SevenNet-l3i5 (machine-learned potential) run on SrMg2CO [P3m1] finished: B0 = 62 GPa
PBE run on Ga3AlP4 [No. 160], pressure: 6 GPa finished: calculated energy band gap = 1.38 eV
GW (G0W0@PBE) run on ferroelectric orthorhombic ZrO2 finished: calculated smallest direct gap = 5.498 eV [experimental value: ZrO2 (monoclinic, P21/c): smallest direct gap = 5.3 eV (electron energy loss spectroscopy)]
r2SCAN run on In2GaSb3 [No. 119] (remark: doubtful: the gap is so narrow that the bands may be crossed or inverted) finished: calculated smallest direct gap = 0.074 eV
PBE+D3(BJ) run on AlVTe4 [No. 187] finished: formation enthalpy = -0.15 eV atom⁻¹
r2SCAN run on Mn2CoPt [No. 123], at the lattice parameters of Mn2CoNi finished: average nearest-neighbor distance = 2.462 angstrom, mean Pt-site bond distance (CN = 8) = 2.576 angstrom
RPBE run on AlBiFe2O6 [No. 146], at the lattice parameters of ScBiFe2O6 finished: maximum atom-resolved spin moment = 3.809 Bohr magnetons
GW (G0W0@PBE) run on ScInN2 [P4/mmm], -0.5% uniaxial strain along [001] finished: calculated smallest direct gap = 1.798 eV
PBEsol run on In2GaAl2P5 [No. 44] finished: calculated energy band gap = 1.41 eV
PBE run on AuCu5Sn6 [No. 12], (010) in-plane biaxial strain of +3% finished: first-shell Cu bond distance (max.) = 2.843 angstrom, strain perpendicular to the (010) plane = -3.197 %
GW (G0W0@PBEsol) run on MgTiO3 [P4mm] finished: calculated energy band gap = 4.57 eV [experimental value: MgTiO3 (geikielite, R-3): band gap = 3.7 eV]
PBEsol run on TaInSe2 [No. 187], +3% shear, axes [0001] and [1-100] finished: D(E) averaged from about 0.2 eV below to about 0.2 eV above EF = 0.367 states/eV per atom, average Fermi velocity = 4.885 10⁵ m/s, total energy per atom referenced to zero strain = 0.511 meV/atom, shear stress σs = 0.220 GPa
rSCAN run on β-Si3N4 [No. 176], initial structure: P63/m (remark: doubtful: it includes the strain energy of another functional's geometry) finished: energy difference ΔE with respect to the I-43d phase = -97.50 meV/atom
PBEsol run on Pb6Sn2Se3Te5 [Amm2], -0.5% biaxial strain in the (001) plane finished: total energy per atom referenced to zero strain = 0.696 meV/atom, mean biaxial stress (tension positive) = -0.705 GPa
MACE-MPA-0 (machine-learned potential) run on protoenstatite (MgSiO3), (010) in-plane biaxial strain of -1.5% finished: total energy per atom referenced to zero strain = 3.490 meV/atom, mean biaxial stress (tension positive) = -3.393 GPa
MACE-MPA-0 (machine-learned potential) run on Li2MnCr3O8 [P63mc] finished: average volume per atom = 10.0 Å³ per atom